fluorite CaF2 by AFQMC -> atomisation energy per atom 5.450 eV atom⁻¹; vs observed: cohesive energy 1548 kJ/mol (enthalpy of atomization)
rhombohedral SSc2Se2 (R-3m) by PET-OMAD-S+D3(BJ) (machine-learned potential) -> Voigt–Reuss–Hill shear modulus 33.46 GPa, polycrystalline Young's modulus (Hill) 81.94 GPa, C11 115.3 GPa, C12 24.44 GPa, C13 22.39 GPa, C33 82.60 GPa
tetragonal MgO (P42/mnm) by GGA-PBEsol -> mean atomic volume 12.4 A^3/atom; vs observed: MgO (Fm-3m): volume 9.33 Å³/atom (diffraction)
orthorhombic Ca2GeO4 (Pbam) by AM05 -> electron effective mass 0.40 m_0
orthorhombic Cu2S2Se2SiZn (Fmm2) by GGA-PBEsol -> S-wave velocity of the polycrystalline material 2.633 km/s, θD from elastic constants 328.6 K
tetragonal Au3Bi2Sn (I4/mmm) by OFR2 -> heat of formation -0.04 eV atom⁻¹
tetragonal CrNi4 (I4/m) by MACE-MPA-0 (machine-learned potential) -> mean atomic volume 11.1 A^3/atom
dolomite-type C2MgO6Sr, -1% isotropic strain within the (0001) plane by r²SCAN -> lattice strain perpendicular to the (0001) planes 1.242 %
tetragonal C2HgN2 (I-42d) by HSE06+D3(BJ) (remark: without LO-TO splitting) -> top zone-centre optical mode 2319 cm⁻¹; vs observed: highest zone-centre phonon 2194 cm⁻¹ (infrared spectroscopy)
rhombohedral BGa (R3m) by GGA-PBEsol -> mean atomic volume 11.9 A^3/atom
hexagonal AlC2Ta3 (P63/mmc), +1.5% uniaxial strain parallel to [0001] by r²SCAN -> average transverse strain -0.325 %
RbCa2Cl5 (Immm), at 6 GPa by HSE -> calculated bandgap energy 5.88 eV